{"formula": "Sc-Au compound Sc2Au", "sg": "Pnma", "case": "(013) slab", "xc": "DFT (LDA)", "surface energy [J/m²]": 1.63}
{"formula": "copper magnesium oxide (CuMg26O27)", "sg": "I4/mmm", "xc": "DFT-HSE06", "volume [Å³ per atom]": 9.3}
{"formula": "Cu26Pb", "sg": "Fm-3m", "xc": "DFT-r2SCAN", "calculated band gap [eV]": 0.00}
{"formula": "D022 TaNi3", "sg": "I4/mmm", "experiment": "volume = 12.26 Å³/atom (diffraction)", "xc": "r2SCAN+rVV10", "volume [Å³ per atom]": 11.9}
{"formula": "Hf-Cu-Zn compound HfCu2Zn", "sg": "Fm-3m", "case": "(221) slab", "xc": "r2SCAN+rVV10", "surface energy [J/m²]": 2.32}
{"formula": "calcium iron sulfide (Ca15FeS16)", "sg": "I4/mmm", "xc": "DFT-HSE06", "calculated band gap [eV]": 3.15}
{"formula": "calcium chromium sulfide (Ca15CrS16)", "sg": "I4/mmm", "xc": "DFT-r2SCAN", "volume [Å³ per atom]": 22.7}
{"formula": "Sr2AuO2I", "sg": "R-3m", "case": "(10-17) surface", "xc": "r2SCAN+rVV10", "surface energy [J/m²]": 0.58}
{"formula": "Ce2SbTe", "sg": "P4/mmm", "xc": "r2SCAN+rVV10", "calculated band gap [eV]": 0.00}
{"formula": "titanium silicide (TiSi31)", "sg": "I-43m", "xc": "DFT-r2SCAN", "formation energy [eV per atom]": 0.07}
{"formula": "AlB2-type vanadium diboride", "sg": "P6/mmm", "experiment": "formation enthalpy = -203.9 kJ/mol (hexagonal)", "xc": "r2SCAN+rVV10", "formation energy [eV per atom]": -0.79}
{"formula": "Heusler AlAu2Sc(331) surface", "xc": "DFT-r2SCAN", "surface energy [J/m²]": 1.16}